Calculations on BaGe4O9 in P321 with DFT-HSE06 yield a calculated minimum direct band gap of 5.27 eV. Calculations on triclinic Na2Cr2O7 (sodium dichromate) in P-1, No. 2 with DFT-HSE06 yield a calculated minimum direct band gap of 4.13 eV. With DFT-HSE06, we obtain for Rb2CdSiTe4 in I-42m a calculated minimum direct band gap of 2.02 eV and a calculated band gap including spin-orbit coupling of 1.60 eV. With r2SCAN+rVV10, we obtain for monoclinic Br3FeLa3 in P2_1/m, No. 11 a calculated minimum direct band gap of 0.26 eV. Experiment gives FeSi2 (Cmce) a smallest direct gap of 0.87 eV (β, single crystal, 300 K, p-type, from fit to temperature dependence, optical absorption). Calculations on FeSi2 in Cmce with DFT-HSE06 yield a calculated minimum direct band gap of 1.69 eV. Calculations on BeIn2Te4 in I-4 with DFT-HSE06 yield a calculated minimum direct band gap of 1.76 eV. Calculations on orthorhombic AlN2Y in Pmc2_1, No. 26 with DFT-HSE06 yield a calculated minimum direct band gap of 3.31 eV, a mass density of 4.34 g/cc and a decomposition energy (negative if stable) of 231 meV/atom. With DFT-HSE06, we obtain for triclinic B2CaGe2O8 in P-1, No. 2 a calculated minimum direct band gap of 5.85 eV. With DFT-HSE06, we obtain for triclinic Br2Hg2O in P-1, No. 2 a calculated minimum direct band gap of 3.39 eV, a calculated band gap including spin-orbit coupling of 3.25 eV, a mass density of 6.09 g/cc and a decomposition energy (negative if stable) of 15 meV/atom. With DFT-HSE06, we obtain for monoclinic KO3PdTb in C2/m, No. 12 (remark: 4f levels left out) a calculated minimum direct band gap of 2.77 eV. Calculations on trigonal BaO6PtTe in P312, No. 149 with r2SCANh yield a calculated minimum direct band gap of 3.66 eV, a calculated band gap including spin-orbit coupling of 3.46 eV, a mass density of 6.68 g/cc and a decomposition energy (negative if stable) of -55 meV/atom. Calculations on tetragonal RbBC4N4 (rubidium tetracyanoborate) in I4_1/a, No. 88 with DFT-HSE06 yield a calculated minimum direct band gap of 7.27 eV and a calculated band gap including spin-orbit coupling of 7.22 eV. With DFT-HSE06, we obtain for tetragonal BaNb2O7Rb2 in I4/mmm, No. 139 a calculated minimum direct band gap of 3.26 eV. In the lab, Cd0.8Zn0.2Te (alloy, F-43m) shows an optical gap of 1.57 eV (300 K, transmission cut-on energy, optical transmission). With DFT-HSE06, we obtain for tetragonal Cd4Te5Zn in I-4, No. 82 a calculated minimum direct band gap of 1.63 eV and a calculated band gap including spin-orbit coupling of 1.33 eV. Calculations on orthorhombic LaO3Tm in Pnma, No. 62 with DFT-HSE06 (remark: 4f levels left out) yield a calculated minimum direct band gap of 6.46 eV and a calculated band gap including spin-orbit coupling of 6.43 eV. With DFT-HSE06, we obtain for monoclinic GaNSnSr2 in P2_1/m, No. 11 a calculated minimum direct band gap of 0.92 eV and a calculated band gap including spin-orbit coupling of 0.12 eV. Calculations on monoclinic Ca2O8Sn3 in C2/m, No. 12 with DFT-HSE06 yield a calculated minimum direct band gap of 4.59 eV. Calculations on monoclinic Na3O12Si3SnTa in Cc, No. 9 with DFT-HSE06 yield a calculated minimum direct band gap of 5.73 eV. Calculations on triclinic CuO8TbW2 in P-1, No. 2 with DFT-HSE06 (remark: 4f levels left out) yield a calculated minimum direct band gap of 2.80 eV and a calculated band gap including spin-orbit coupling of 2.70 eV. Calculations on monoclinic ZrSe3 (zirconium triselenide) in P2_1/m, No. 11 with DFT-HSE06 yield a calculated minimum direct band gap of 1.38 eV. Measurements on MgNb2O6 (Pbcn) find an optical gap of 4.2 eV (single crystal, 15 K, optical absorption edge). Measurements on MgNb2O6 (magnocolumbite, Pbcn) find a density of 4.99 g/cm³. With DFT-HSE06, we obtain for tetragonal MgNb2O6 (magnesium niobate) in P4_2/mnm, No. 136 a calculated minimum direct band gap of 3.66 eV, a mass density of 4.99 g/cc and a decomposition energy (negative if stable) of 36 meV/atom. Calculations on Bi2GeSe4 in R3m with DFT-HSE06 yield a calculated minimum direct band gap of 0.49 eV. Calculations on tetragonal K2MgO4Sn in I-4, No. 82 with DFT-HSE06 yield a calculated minimum direct band gap of 4.42 eV. With DFT-HSE06, we obtain for Cu2SiTe3 in Cc a calculated minimum direct band gap of 0.95 eV and a calculated band gap including spin-orbit coupling of 0.67 eV.